First-principles data

NaB3O5 (No. 122) by r²SCAN => volume 14 Å³ per atom [experiment: NaB3O5 (P21/c): volume 11.12 Å³/atom (diffraction)]